DFT results

## cubic perovskite SrSnO3, +2% uniaxial deformation along [111], cell otherwise fixed
DFT (PBE) results
electron effective mass: 0.16 m_0

## ordered Hf0.25Zr0.75O2 in P-4m2, +3.6% uniaxial deformation along [001], cell otherwise fixed
DFT (PBEsol) results
electron effective mass: 0.93 m_0

## Bi2O2Se in I4/mmm, under an applied pressure of 3 GPa
DFT (PBE) results
electron effective mass: 0.16 m_0
lab value: Bi2O2Se (tetragonal anti-ThCr2Si2 type, I4/mmm) at ambient pressure: electron mass = 0.17 m_e (single crystal, in the basal plane, Shubnikov-de Haas)

## ZnSiO3 in Imm2
DFT (PBE) results
electron effective mass: 0.31 m_0

## ordered In0.5Sc0.5N in P3m1
DFT (r2SCAN) results
electron effective mass: 0.22 m_0

## CdZrO2Br2 in P4mm
GLLB-SC results
electron effective mass: 0.46 m_0

## HfSn3O8 in Pmmm, at 6 GPa
DFT (PBEsol) results
electron effective mass: 0.21 m_0

## FePdAs2Se2 in P21, at 5 GPa
DFT (PBEsol) results
remark: doubtful
electron effective mass: 1.02 m_0

## rocksalt RbBr, under an applied pressure of 3 GPa
PW91+SOC results
electron effective mass: 0.35 m_0

## Mo4S3Se5 in Pm, -1% uniaxial strain along [100]
GFN1-xTB (tight binding) results
remark: doubtful: it relaxed to a cell whose proportions differ from the given one's by over 8%
electron effective mass: 0.91 m_0

## rocksalt CaS in Fm-3m, +1.5% (001) biaxial strain
WC results
remark: doubtful
electron effective mass: 0.43 m_0

## yttrium gallium aluminum nitride (YGaAl2N4) in P-42m, shear strain of +1.8% between the [110] and [001] directions
DFT (PBEsol) results
electron effective mass: 0.24 m_0

## cubic BaTiO3 in Pm-3m, +1.5% biaxial strain in the (001) plane
DFT (PBEsol) results
electron effective mass: 0.58 m_0
lab value: unstrained BaTiO3 (phase not stated): electron mass = 10 m_e (smallest effective mass, slightly oxygen-deficient)

## Sr2ZrSnO6 in I4/m, -0.75% biaxial strain in the (100) plane
DFT (PBEsol) results
remark: doubtful
electron effective mass: 0.52 m_0

## zircon-type LaVO4
DFT (r2SCAN) results
electron effective mass: 1.24 m_0

## Al4Sb3Bi in Pmm2
DFT (PBEsol) results
remark: doubtful
electron effective mass: 0.14 m_0

## silver gold oxide (AgAu3O2) in R-3m
PBE+U+D3(BJ) results
electron effective mass: 0.86 m_0

## ordered Sn0.125Si0.875C in Pm, shear strain of +4.5% between the [010] and [001] directions
DFT (PBEsol) results
electron effective mass: 0.35 m_0

## Al2PAs in R3m
RPBE results
electron effective mass: 0.34 m_0

## Bi2Sb4Te9, sheet, biaxial in-plane strain ε = +1%
DFT (PBE) results
electron effective mass: 0.09 m_0

## α-GaPO4 in P3121, +1.2% biaxial strain in the (0001) plane
DFT (LDA) results
electron effective mass: 0.49 m_0

## intermetallic ZrTiCo2Bi2 in P-4m2
DFT (r2SCAN) results
remark: doubtful
electron effective mass: 1.79 m_0

## Pb3SeO6 in P21/m
r2SCAN+rVV10 results
electron effective mass: 1.13 m_0

## Ga3TeSeS, sheet, biaxial in-plane strain ε = +3%
DFT (LDA) results
electron effective mass: 0.16 m_0

## orthorhombic tridymite (SiO2) in C222_1, +3% (100) biaxial strain
DFT (PBE) results
electron effective mass: 0.57 m_0
lab value: SiO2 (amorphous): electron mass = 0.5 m_e (film, tunnelling effective mass, thermally grown thin oxide, Fowler-Nordheim tunnelling)

## yttrium indium aluminum nitride (YIn3Al2N6) in Cm
DFT (r2SCAN) results
electron effective mass: 0.18 m_0

## barium calcium titanium oxide (BaCaTi2O6) in Imm2, +1% (001) biaxial strain
DFT (PBEsol) results
electron effective mass: 1.47 m_0

## chalcopyrite MgSiP2 in I-42d, +1.6% [001] uniaxial strain
SCAN results
electron effective mass: 0.35 m_0

## GeMoP2F4 in Amm2
PBE+D3(BJ) results
electron effective mass: 1.71 m_0

## In3GaTeSe3 in P3m1, +1% [0001] uniaxial strain
PBE+D3(BJ) results
electron effective mass: 0.08 m_0

## WSeTe in P-6m2
PBE+D3(BJ) results
remark: doubtful
electron effective mass: 0.46 m_0

## lithium tantalum niobium oxide (Li2TaNbO6) in Amm2, biaxially strained by +4.5% in the (100) plane, cell otherwise fixed
DFT (PBE) results
remark: doubtful
electron effective mass: 3.06 m_0